{"formula": "Pb2SSe", "sg": "I41/amd", "case": "at 3 GPa", "measured": "PbS0.5Se0.5 (alloy, Fm-3m) at ambient pressure: band gap 0.33 eV (300 K)", "xc": "HSE06", "computed smallest direct gap [eV]": 0.590}
{"formula": "Pb₂CaF₆", "sg": "Immm, orthorhombic", "case": "fixed SrPb₂F₆ cell", "xc": "HISS+SOC", "computed smallest direct gap [eV]": 6.417}